DFT results

Task: estimate the rVV10 result for C$_8$H$_6$N$_2$S$_6$ (P2$_1$/c) (P = 2 GPa) (remark: doubtful: the gap is so narrow that the bands may be inverted).
Answer: harmonic mean of the directional hole effective masses 0.847 m_0

Q: What does HSE06 give for In$_5$GaAl$_2$N$_4$P$_4$ (Pm)?
A: The calculated band gap is 0.00 eV.

Task: estimate the PBEsol result for Ba2Nb3O8 (C2/m) (on the lattice of Ba2Ir3O8).
Answer: calculated band gap 0.00 eV

Task: estimate the r2SCAN+D3(BJ) result for 1T-PtS2 (P-3m1) (+4.5% shear strain between [11-20] and [0001]) (remark: doubtful).
Answer: electron band mass 0.29 m_0

Task: estimate the EAM (force field) result for Au$_9$CuNi$_2$ (Cmmm).
Answer: average volume per atom 15.6 A^3/atom

Q: What does HSE06 give for Ca$_3$MgZn$_2$N$_2$P$_2$ (Pm)?
A: The onset energy of strong light absorption (abs. coeff. 10/μm) is 2.817 eV, the optical reflectivity at a wavelength of 589 nm is 26.58 %, the n(589 nm) is 3.127, the Im(ñ) at 589 nm is 0.059, the n(193 nm) is 1.735 and the Im(ñ) at 193 nm is 1.880.

Task: estimate the r²SCAN result for Pd$_3$Sn$_7$ (Im$\bar{3}$m).
Answer: calculated density 8.415 g/cm3, average nearest-neighbor distance ⟨d$_{NN}$⟩ 2.828 Å, unit-cell edge length a 9.683 Å and average distance from the Sn site to its first coordination shell 2.949 Å

Task: estimate the OFR2 result for L10-ordered MnGa (+3% strain applied along the [110] axis) (remark: not the ground state).
Answer: magnetic moment 0.00 Bohr magnetons per atom

Q: What does r²SCAN give for NbC (columbium carbide) (P$\bar{6}$m2) (-0.8% strain applied along the [0001] axis)?
A: The strain averaged over the two transverse directions is 0.185 %.

Q: What does PET-MAD-S 1.6 (machine-learned potential) give for Rb$_2$Cd$_2$PAs (P3m1)?
A: The lowest ω$_{opt}$(Γ) (< 0 if imaginary) is 19.08 1/cm.

Task: estimate the r2SCAN+D3(BJ) result for Ti3S4Te2 (P-3m1) (-0.75% biaxial strain in the (0001) plane).
Answer: calculated band gap 0.00 eV

Q: What does LDA give for Hf$_4$Ru$_3$Co (Pmmm) (-0.5% (001) biaxial strain)?
A: The N(E) within ~0.2 eV of E$_F$ is 0.599 states/eV per atom and the maximum site-projected spin moment is 0.000 μ_B.

In experiments on Ag3PO4 (P-43n), the volume is 13.68 Å³/atom (diffraction).
Q: What does r²SCAN give for Ag$_3$PO$_4$ (trisilver phosphate) (P$\bar{4}$3m)?
A: The average volume per atom is 14.3 A^3/atom.

Q: What does r²SCAN give for LiMgFeO$_3$ (Imm2) (-1.5% strain applied along the [001] axis)?
A: The magnetic moment is 0.00 Bohr magnetons per atom.

Q: What does optB88-vdW give for CoPtNiSi3 (Pmm2, orthorhombic) (remark: doubtful: it includes the strain energy of another functional's geometry)?
A: The formation energy from the elements is -0.27 eV/atom.

Task: estimate the PBEsol result for Tl$_4$CdHgSe$_4$ (P2/m).
Answer: unit-cell edge length a 6.117 Å, unit-cell parameter c 11.44 Å, calculated density 8.347 g/cm3, average nearest-neighbor distance ⟨d$_{NN}$⟩ 2.716 Å and angle between the a and c axes of the conventional cell 90.87 degrees